Benchmark for C8H8Cl2N4Pd (P-1)

Volume. Calculations give 11.16 Å³/atom with r2SCAN+rVV10. In the lab it is 11.57 Å³/atom (150 K, diffraction).